{"compound": "Cs2TiSe3", "space_group": "C2/m", "method": "PBE", "theoretical E_g [eV]": 1.17}
{"compound": "NaSbTe2", "space_group": "R-3m", "method": "HSE06", "theoretical E_g [eV]": 1.17, "measured": "NaSbTe2 (alloy, Fm-3m): band gap 0.47 eV"}